Crystal  Symmetry  System  Method  Remark  Result  observed
ZrSnO4  Cmmm  1 + 1 superlattice  PBEsol  -  highest Γ-point phonon frequency of the simulation cell 744.0 1/cm  -
AuC4N3  Ima2  -  HSE06+D3  -  calculated minimum direct band gap 4.582 eV  -
LaRuAsO  P4/nmm  -  PBEsol  without LO-TO splitting  maximum zone-center phonon frequency (no LO-TO splitting) 419 1/cm  -
ordered Mn2Ga0.5Al0.5  Cmmm  -3.6% biaxial strain in the (001) plane  r²SCAN+rVV10  -  atomic volume 10.7 Å^3/atom  -
LaSnSbO6  P312  -  PET-MAD-S 1.6 (machine-learned potential)  -  Voigt–Reuss–Hill shear modulus 59.52 GPa; isotropic Young's modulus in the Voigt–Reuss–Hill (VRH) scheme 155.4 GPa; elastic stiffness constant C11 256.4 GPa; elastic stiffness constant C12 124.2 GPa; elastic stiffness constant C13 85.79 GPa; elastic stiffness constant C33 151.5 GPa  -
ZrSn2S3Se3  P3m1  -0.75% uniaxial strain along [11-20]  LDA  -  calculated minimum direct band gap 0.927 eV  -
dititanium oxide  Cmcm  -  MACE-MPA-0 (machine-learned potential)  -  atomic volume 11.9 Å^3/atom  -
HfRh2Zn  Immm  -  PBEsol  -  average DOS within approximately ±0.4 eV of the Fermi level 0.272 states/eV per atom  -
ScAgPb  F-43m  -  rSCAN  -  average DOS within approximately ±0.2 eV of the Fermi level 0.140 states/eV per atom  -
YAgTe2  P-3m1  -  LDA  -  atomic volume 26.2 Å^3/atom  -
ScInAlN3  P3m1  -  PBEsol  -  bulk modulus B 213 GPa  -
corundum-type In2O3  R-3c  -1.5% biaxial strain in the (11-20) plane  r²SCAN  without LO-TO splitting  maximum zone-center phonon frequency (no LO-TO splitting) 625 1/cm  In2O3 (R-3c): highest zone-centre phonon 590 cm⁻¹ (the highest Raman-active mode, of Eg symmetry, at room temperature, by Raman scattering, on a powder)
Ag2Al2S3Se  C2  -  r²SCAN  -  εs 7.9  -
Mn4PtNi  Cmmm  -  r²SCAN  doubtful: it relaxed to a cell whose proportions differ from the given one's by over 8%; without LO-TO splitting  maximum zone-center phonon frequency (no LO-TO splitting) 238 1/cm  -
RuRh3  Pmmm  -  optB86b-vdW  -  atomic volume 13.7 Å^3/atom  -
AuPdSn  Imm2  -  PBEsol  -  atomic volume 19.2 Å^3/atom  -